Calculated properties

PET-OMat-S (machine-learned potential) gives CuTiO2 [R-3m] (+3% biaxial strain in the (0001) plane) a volume of 12.0 Å³/atom. MACE-MPA-0 (machine-learned potential) gives V₅B₂Si [I4/mcm] (+2% uniaxial deformation along [001]) a volume of 11.5 Å³/atom. Experiment gives unstrained V5B2Si (I4/mcm) a volume of 11.38 Å³/atom (diffraction). PBE gives SrAl₂HfO₆ [P4/mmm] an elastic constant C13 of 106.4 GPa, an elastic constant C33 of 350.2 GPa, an elastic constant C44 of 141.6 GPa, a Poisson's ratio (Hill average) of 0.224, a longitudinal speed of sound in a polycrystal of 7.390 km/s and a transverse speed of sound in a polycrystal of 4.408 km/s. optB86b-vdW gives GeVCSn [Pmm2] (same cell size and shape as GeSiCSn) a theoretical band gap of 0.00 eV.